DFT results

Compound	Space group	System	Method	Remark	Result	observed
Nb₂GeS	#44	(010) surface plane, 6.9 Å thick layer	PET-OMat-S (machine-learned potential)	-	surface energy γ 1.9 J/m^2	-
Ru₃Rh	#59	-	PBEsol	-	electronic DOS in a window of about ±0.2 eV centered on the Fermi energy 1.003 states/eV per atom	-
InGa3Te2Se2	P3m1	Ge substituting for Ga (next to 1 Ga and 3 Se), 1 in 12	revPBE+D3(BJ)	doubtful: the moment doesn't fit the electron count, so bands are partly filled on this k-mesh	net spin magnetic moment per cell 0.751 Bohr magnetons; largest atomic spin magnetic moment 0.115 Bohr magnetons	-
HgCd₂S₂Se	#156	(11-20) surface plane, 6.3 Å thick layer	PBE+D3	-	ionization energy 5.6 eV	-
ordered Al₀.₂₅In₀.₇₅N	#215	-	LDA	doubtful: it includes the strain energy of another functional's geometry	mixing enthalpy with respect to F-43m InN and F-43m AlN 30.42 meV atom⁻¹	-
MoPt₂	-	film with its surfaces parallel to the (001) planes, roughly 12 angstroms thick	optB88-vdW	-	vacuum work function 5.7 eV	-
ordered Sb₂Se₁.₅S₁.₅	#10	-	r²SCAN+rVV10	-	calculated band gap 0.3 eV	Sb2Se1.5S1.5 (alloy, Pnma): band gap 1.33 eV (nanostructure, optical absorption)
Al4SiO8	C2/m	(001) surface, 14.8 Å film	PBEsol	-	surface energy γ 1.9 J/m^2	-
AlB2-type HfB2	P6/mmm	-	PBEsol	-	stiffness matrix element C33 460.9 GPa; stiffness matrix element C44 272.6 GPa; polycrystalline Poisson's ratio ν (Hill average) 0.136; vL (polycrystal) 7.242 km/s; transverse acoustic velocity vT in polycrystalline form 4.699 km/s; Debye temperature from elastic constants 718.7 K	Poisson's ratio 0.12 (polycrystal), Debye temperature 550 K
SnGeS2Se2	C2/m	sheet, 1 layer	r²SCAN+D3(BJ)	-	mean nearest-neighbour (NN) spacing 2.513 Å; thickness between the outermost atoms 3.172 Å; lattice constant a 3.619 Å; length of lattice vector b 6.275 Å	-
HfSSe	P3m1	sheet, 4 layers	PBE+D3(BJ)	-	mean nearest-neighbour (NN) spacing 2.580 Å; thickness between the outermost atoms 20.84 Å; average interlayer spacing 5.933 Å	-
B2AlN3	I-4m2	(100) surface, 5.4 Å film	PBE0@PBE	-	ionization energy 7.2 eV	-
α′-Ag₃In	#221	magnesium at the silver position, on 1 of 24 sublattice sites	PBEsol	-	electronic DOS in a window of about ±0.4 eV centered on the Fermi energy 0.298 states/eV per atom	-
Cd5SeTe4	Cm	Mn substituting for Cd (site 1 of 5), 1 in 15	PBEsol	-	lattice constant a 7.843 Å; length of lattice vector b 4.528 Å; c-axis length 18.62 Å; average distance from the impurity site to the 4 nearest atoms 2.615 Å; volumetric strain based on volume per atom -1.015 %	-
ScRu2	P63/mmc	-	PBE	-	electronic DOS in a window of about ±0.4 eV centered on the Fermi energy 1.065 states/eV per atom	-
zincblende magnesium monosulfide	-	-	PBE	-	ε(0) 7	MgS (rock salt, Fm-3m): static permittivity 11